Simulation summary

TiMn2 in Fd-3m, Fe substituting for Mn, 1 in 16
functional: DFT-r2SCAN
remark: doubtful
near-Fermi-level density of states (DOS, window half-width ≈ 0.4 eV): 0.716 states/eV per atom
DOS spin polarization near EF: -0.78 %
total magnetic moment per cell: 17.27 μB
maximum local spin moment: 2.784 μB

CuNi3 in Imm2, no. 44, (100) surface plane, 3.7 Å film
functional: DFT-r2SCAN
near-Fermi-level density of states (DOS, window half-width ≈ 0.2 eV): 0.887 states/eV per atom
maximum local spin moment: 0.904 μB

Cu4Au5 in I4/mmm, no. 139
functional: DFT-HSE06
near-Fermi-level density of states (DOS, window half-width ≈ 0.2 eV): 0.227 states/eV per atom

Ni4ScMg in F-43m, no. 216, neutral vacant Sc site, 24-atom cell
functional: MS1
near-Fermi-level density of states (DOS, window half-width ≈ 0.4 eV): 0.908 states/eV per atom

Sr2GeO4 (strontium orthogermanate) in Fddd, no. 70
functional: rigid-ion Morse (force field)
volume: 16.6 Å^3/atom

Al3GaAs2Sb2 in P3m1, no. 156, (11-20) surface plane, 6.3 Å film
functional: DFT (LDA)
electron affinity (EA): 4.55 eV

PtNi5W2 in C2, no. 5, middle pair
functional: r2SCAN+SOC
near-Fermi-level density of states (DOS, window half-width ≈ 0.4 eV): 0.508 states/eV per atom

CuCa4Se5 in Immm, no. 71
functional: DFT (LDA)
near-Fermi-level density of states (DOS, window half-width ≈ 0.4 eV): 0.429 states/eV per atom

tetragonal rutile vanadium dioxide
functional: rMS-RPBEl
near-Fermi-level density of states (DOS, window half-width ≈ 0.2 eV): 0.441 states/eV per atom
DOS spin polarization near EF: 100 %
maximum local spin moment: 1.124 μB

ZnNiPd2 in Fm-3m, no. 225
functional: DFT-r2SCAN
lattice constant a: 5.982 Å

ordered Zr0.25Ti0.75Se2, sheet
functional: DFT-HSE06
electron affinity (EA): 5.19 eV

Rh2LaB2N in I4/mmm, no. 139, (100) surface plane, 3.9 Å film
functional: r2SCAN+rVV10
surface energy γ: 2.17 J/m²

AlMo2 in P-3m1, no. 164, neutral Al-on-Mo antisite, 27-atom cell
functional: DFT-PBEsol
near-Fermi-level density of states (DOS, window half-width ≈ 0.4 eV): 0.495 states/eV per atom

MoV in Pm-3m, no. 221, (110) surface plane, 6.4 Å film
functional: r2SCAN+rVV10
remark: doubtful: it includes the strain energy of another functional's geometry
surface energy γ: 3.28 J/m²

TaYN2O in Pnma, no. 62, (100) surface plane, 5.7 Å film
functional: DFT-r2SCAN
electron affinity (EA): 2.43 eV

ordered Hg0.5Zn0.5S in Pna21, no. 33, Cl substituting for S (site 1 of 2), 1 in 16
functional: DFT-PBEsol
computed max. energy gap near EF: 0.641 eV
computed gap between the highest occupied and lowest unoccupied levels: 0.000 eV

NbNi3 in P63/mmc, (0001) surface, 8.5 Å film
functional: DFT (LDA)
work function: 4.84 eV

InMg2PN4 in Pmn21, no. 31, Ge substituting for In, 1 in 8
functional: PBEsol+D3
total magnetic moment per cell: 0.926 μB
maximum local spin moment: 0.281 μB

CaScS2 in R-3m
functional: DFT-PBEsol
near-Fermi-level density of states (DOS, window half-width ≈ 0.4 eV): 0.395 states/eV per atom

SnAlS2 in R-3m, no. 166, neutral Al-on-Sn antisite, 28-atom cell, from the pure elements
functional: r2SCAN+SOC
remark: doubtful: it includes the strain energy of another functional's geometry
energy of formation: 0.09 eV

Ruddlesden-Popper strontium orthotitanate in I4/mmm, no. 139, Se substituting for O (next to 1 Ti), 2.78% Se
functional: HISS
computed max. energy gap near EF: 3.631 eV
computed gap between the highest occupied and lowest unoccupied levels: 3.631 eV
lab value: undoped Sr2TiO4 (Ruddlesden-Popper n=1 layered perovskite, tetragonal, I4/mmm): band gap = 3.33 eV (powder, UV-Vis diffuse reflectance)

Pb3Mg2S3Se2 in R-3m, no. 166, (11-20) surface plane, 6.0 Å film
functional: DFT-HSE06
computed minimum direct band gap: 0.816 eV

chalcopyrite TlCuS2, neutral Tl-on-S antisite, 32-atom cell, from the pure elements
functional: vdW-DF2
energy of formation: 0.27 eV

CuZr2P in Amm2, no. 38, Pd substituting for Cu, 1 in 7
functional: DFT-r2SCAN
lattice constant a: 3.690 Å
unit cell dimension b: 3.721 Å
cell parameter along the c axis: 10.05 Å
average of the 2 shortest interatomic distances from the doping site: 2.440 Å
atomic volume change ΔΩ/Ω0: 0.939 %

Nb2O5 (niobium(V) oxide) in Pmmn, no. 59
functional: rVV10
volume: 14.4 Å^3/atom
lab value: Nb2O5 (C2/c): volume = 11.91 Å³/atom (diffraction)

In2AlCu3Se6 in C2, no. 5
functional: r2SCAN+D3(BJ)
CBM effective mass: 0.17 m0

AlNb2TaB8 in P6/mmm, no. 191
functional: DFT-r2SCAN
near-Fermi-level density of states (DOS, window half-width ≈ 0.4 eV): 0.239 states/eV per atom

Ni2SnSe3 in P-3m1, no. 164, (0001) surface plane, 10.1 Å film
functional: r2SCAN-L
work function: 4.56 eV

FeCuSr2O3S in P4/nmm, no. 129, (100) surface plane, 3.8 Å film
functional: DFT-r2SCAN
work function: 3.41 eV

RaCa2As2 in P-3m1, (11-20) surface, 12.2 Å film
functional: DFT-r2SCAN
ionisation energy: 3.69 eV

V3C in Cmcm, (010) surface, 12.6 Å film
functional: HISS
near-Fermi-level density of states (DOS, window half-width ≈ 0.2 eV): 0.408 states/eV per atom

NbTiGe in P-62m, no. 189, neutral vacant Nb site, 27-atom cell, from the pure elements
functional: SCAN
remark: doubtful: it includes the strain energy of another functional's geometry
energy of formation: 2.75 eV